Calculated properties

compound & symmetry & system & theory & remark & theoretical VBM–CBM gap [eV] & experiment \\
\hline
SnAsTe₃ & R3m, No. 160 & 2D slab, thickness of 2 layers & DFT-HSE06 & - & 0.00 & - \\
ScAu4 & I4/m & - & HSE03 & - & 0.00 & - \\
Cd2Ga8Sb8TeS & Pm & - & DFT-r2SCAN & - & 0.38 & - \\
ZrW₂Cr₃N₆ & P312, No. 149 & - & MS-PBEl & - & 0.00 & - \\
AgTaO3 & P4/mbm & - & DFT-HSE06 & - & 3.22 & - \\
NaSbSeS & P2/m, No. 10 & - & PBEsol+D3 & - & 0.76 & - \\
(010)-oriented TaNbO₅ surface & P2₁/m, No. 11 & 7.7 Å thick & HSE06@PBE & - & 4.40 & - \\
Zr₆CuGe₂ & P-62m, No. 189 & - & DFT-PBEsol & - & 0.00 & - \\
(001)-oriented Pd₃AgZn surface & C2/m, No. 12 & 21.1 Å thick & DFT-HSE06 & - & 0.00 & - \\
ZrNbSb & Fmmm, No. 69 & - & DFT (LDA) & - & 0.00 & - \\
Sc₄Ge₂N & I4/mmm, No. 139 & - & DFT-PBEsol & - & 0.00 & - \\
Sc3Hf4Zr4 & Immm & - & DFT-r2SCAN & - & 0.00 & - \\
(110)-oriented HfVAu₄ surface & P4/mmm, No. 123 & 4.9 Å thick & DFT-HSE06 & - & 0.00 & - \\
(001)-oriented VNbO₄ surface & I4₁/a, No. 88 & 12.6 Å thick & DFT-HSE06 & - & 2.22 & - \\
(11-20)-oriented Cr₂SbTe₆ surface & P-31m, No. 162 & 14.0 Å thick & DFT-HSE06 & not the ground state & 0.00 & - \\
WReS₃Se & Cm, No. 8 & 2D slab, thickness of 3 layers & HSE06+D3(BJ) & - & 0.00 & - \\
(111)-oriented Sc₆Ga₂N surface & Fm-3m, No. 225 & 15.0 Å thick & DFT-HSE06 & - & 0.00 & - \\
(10-10)-oriented V₃Mo₃Sb₂ surface & R32, No. 155 & 4.1 Å thick & DFT-r2SCAN & - & 0.00 & - \\
(100)-oriented LaAu₂GaSn surface & P4/nmm, No. 129 & 6.8 Å thick & MS1 & - & 0.00 & - \\
CrMn₂Si & P4/mmm, No. 123 & - & WC & - & 0.00 & - \\
GeP & R3m, No. 160 & - & HSE12 & doubtful & 0.60 & GeP (C2/m): band gap = 0.9 eV \\
chalcopyrite ZnSiAs₂ & - & - & DFT-PBEsol & - & 1.03 & band gap = 1.74 eV (chalcopyrite, 298 K, pseudodirect) \\
KRb5Au2Br4 & C2/m & - & DD-r2SCANH & - & 5.20 & - \\
La₃PtTe₂ & - & (100) surface slab, ~9 Å thick, indexed on the ordered crystal's axes, outermost Te replaced by S & HISS & - & 0.00 & - \\
(010)-oriented cation-ordered orthorhombic ZnTiN₂ surface & - & 6.5 Å thick & PBEsol+DMFT & - & 2.42 & - \\
Zr₆VGa₂ & - & (10-10) surface slab, ~13 Å thick, indexed on the ordered crystal's axes & HISS & - & 0.00 & - \\
(110)-oriented Mg₅Ni surface & P4/mmm, No. 123 & 8.8 Å thick & HISS & - & 0.00 & - \\
ordered Sc₀.₆Ga₀.₄N & - & (001) surface slab, around 8 Å thick, {110} surface in the parent cubic setting, substitutional P on the outermost N sites & DFT-r2SCAN & - & 0.00 & - \\
Rb₄BeP₂ & R-3m, No. 166 & - & sX-LDA & - & 1.02 & - \\
(110)-oriented NbCuAl surface & I4mm, No. 107 & 12.2 Å thick & r2SCAN+SOC & - & 0.00 & - \\
FeCo4Ge & - & (100) film, about 15 Å thick (on the ordered crystal's own axes), with Ir for the outermost Co & DFT-HSE06 & - & 0.00 & - \\
(11-20)-oriented YNbN₂ surface & P6₃/mmc, No. 194 & 4.7 Å thick & HISS & - & 0.00 & - \\